Computed values

compound	space group	case	measured	theory	remark	result
Ti$_{3}$V$_{2}$ZrGe$_{2}$Si	Amm2, orthorhombic	-	-	DFT-PBEsol	doubtful: the average over energy may be far from the value at the Fermi level itself, and can even change the other way	electronic density of states near the Fermi level (within about 0.2 eV) 0.522 states/eV per atom
Al$_{3}$CoY$_{3}$Si$_{2}$	P$\bar{6}$2m, hexagonal	-	-	hybrid DFT (HSE06)	-	formation enthalpy -0.74 eV per atom
CaMg5As4	P-3m1	-	-	hybrid DFT (HSE06)	-	calculated minimum direct band gap 1.978 eV; hole effective mass (harmonic mean over directions) 0.246 m0
BiNS$_{2}$F$_{6}$	Cmmm, orthorhombic	-	-	G0W0+BSE	-	binding energy E$_{b}$ of the lowest-energy direct exciton 3.059 eV; lowest bright exciton energy 4.542 eV
Sn$_{3}$S$_{2}$Te$_{4}$	P3m1, trigonal	-	-	MACE-MPA-0 (machine-learned potential)	doubtful: it includes the strain energy of another functional's geometry	formation enthalpy -0.17 eV per atom
CS$_{2}$	P4$_{2}$/mnm, tetragonal	-	CS2 (Cmce): highest zone-centre phonon = 1530 cm⁻¹ (ATR infrared)	HSE06+D3	without LO-TO splitting	highest Γ-point phonon frequency 1552 cm^-1
PtSe$_{2}$O$_{6}$F$_{2}$	P$\bar{3}$, trigonal	-	-	r2SCAN+rVV10	-	theoretical density 5.128 g/cm^3; mean NN distance 1.750 Å; unit cell dimension a 5.053 Å; c lattice constant 7.132 Å; mean distance between the selenium site and the 4 closest atoms 1.727 Å
Al$_{2}$NiRu	P4/mmm, tetragonal	+2% equibiaxial strain in (100)	-	DFT (r2SCAN)	-	electronic density of states near the Fermi level (within about 0.2 eV) 0.217 states/eV per atom; average v$_{F}$ 6.528 10⁵ m/s; energy relative to the unstrained structure 12.02 meV/atom; mean in-plane normal stress in the tension-positive convention 7.524 GPa
ZnSn$_{2}$O$_{2}$Cl$_{2}$	C2/m, monoclinic	-	-	hybrid DFT (HSE06)	-	calculated bandgap 3.29 eV
FePdSrF$_{6}$	P$\bar{3}$1c, trigonal	-	-	DFT (r2SCAN)	-	magnetization M 0.41 μB/atom
Bi$_{2}$OsLiO$_{6}$	R3, rhombohedral	-	-	DFT-PBEsol	-	mean atomic volume 12.6 A^3/atom
CuSr$_{2}$O$_{2}$Cl$_{2}$	I4/mmm, tetragonal	-	volume = 17.63 Å³/atom (diffraction)	MACE-MPA-0 (machine-learned potential)	-	mean atomic volume 18.4 A^3/atom